Simulation summary

HSE06 predicts that Pt6ZnSb [Fm-3m] has an E_form of -0.4 eV atom⁻¹.
r2SCAN predicts that NbPd2Al [P4/mmm] has a lowest zone-centre optic mode frequency (negative when imaginary) of 114.8 1/cm.
LDA gives AgNCO [Cmcm] (-1% biaxial strain in the (100) plane) (remark: doubtful: it relaxed to a cell whose proportions differ from the given one's by over 8%) a computed minimum direct band gap of 2.000 eV.
MACE-MPA-0 (machine-learned potential) predicts that SrWS4 [I41/a] has a C44 of 17.59 GPa, a ν_H of 0.328, a polycrystalline longitudinal sound velocity of 3.782 km/s, a shear sound speed (polycrystalline) of 1.912 km/s and a θ_D from the mean sound velocity of 214.4 K.
MACE-MPA-0 (machine-learned potential) gives orthorhombic HfVW2 [#65] (remark: without LO-TO splitting) a highest phonon wavenumber at q = 0 (without LO–TO splitting) of 225 1/cm.
GW (G₀W₀@r²SCAN) gives ZrTi2Ni3Si3 [P3m1] (+1.5% biaxial strain in the (0001) plane) a computed band-gap energy of 1.2 eV.
rVV10 predicts that monoclinic BiPSe2I2 [#6] (remark: without LO-TO splitting) has a highest phonon wavenumber at q = 0 (without LO–TO splitting) of 294 1/cm.
HSEsol gives trigonal Mg5ZnS2Te4 [#156] (+2.4% biaxial strain in the (0001) plane) (remark: without LO-TO splitting) a highest phonon wavenumber at q = 0 (without LO–TO splitting) of 374 1/cm.
Experiment gives SeO2 (P42/mbc) a volume of 14.58 Å³/atom (139 K, diffraction). HSE06 gives SeO2 [Fdd2] a cell volume per atom of 14 Å³/atom.
r²SCAN+D3(BJ)-ATM predicts that monoclinic KAsF4 [#5] (+1.5% biaxial strain in the (001) plane, other dimensions held) (remark: without LO-TO splitting) has a highest phonon wavenumber at q = 0 (without LO–TO splitting) of 619 1/cm.
LDA gives In2AlP2Sb [Cm] (on the lattice of In2AlP2As) a computed band-gap energy of 0.6 eV.
HSE06 predicts that monoclinic ordered CaCu2Se0.5S1.5 [#8] has a cell volume per atom of 18 Å³/atom.
PBEsol+U gives KGaTe2 [I-42d] a cell volume per atom of 35 Å³/atom.
LDA predicts that orthorhombic ordered Ga1.5Al0.5NAs [#42] has an electronic DOS in a window of about ±0.2 eV centered on the Fermi energy of 0.165 states/eV per atom.
HSE06 predicts that monoclinic K2AcLaTe4 [#10] (remark: doubtful) has a CBM effective mass of 0.49 mₑ.
HSE06 gives cubic HfFe4Pd [#216] (+4.5% shear strain between [110] and [001]) a total magnetic moment per atom of 1.7 Bohr magnetons per atom.